First-principles data

crystal	space group	system	lab value	theory	remark	volume [Å³ per atom]
Ga2BC2	I4/mmm, No. 139	-	-	DFT (PBEsol)	-	11
alpha-Sn	Fd-3m, No. 227	under biaxial strain of -1% in the (001) plane	unstrained Sn (Fd-3m): volume = 34.19 Å³/atom (diffraction)	GFN1-xTB (tight binding)	-	34
YScInN3	P3m1	-	-	PET-OMAD-S+D3(BJ) (machine-learned potential)	-	12
ordered In1.5Al0.5NSb	Pmm2, No. 25	ε_[010] = -0.8%, uniaxial	-	DFT (PBEsol)	-	22
SiO2	C2/c, No. 15	-	volume = 17.22 Å³/atom (diffraction)	DFT (r2SCAN)	-	14
NbAg	Pm-3m, No. 221	-	-	PBE+rVV10L	-	18
Cd3SeTe2	C222, No. 21	under biaxial strain of -4.5% in the (100) plane	-	bond-order (force field)	doubtful: it relaxed to a cell whose proportions differ from the given one's by over 8%	27
ordered Sn0.5Ge0.5N	R3m, No. 160	-	-	DFT (LDA)	doubtful: it relaxed to a cell whose proportions differ from the given one's by over 8%	16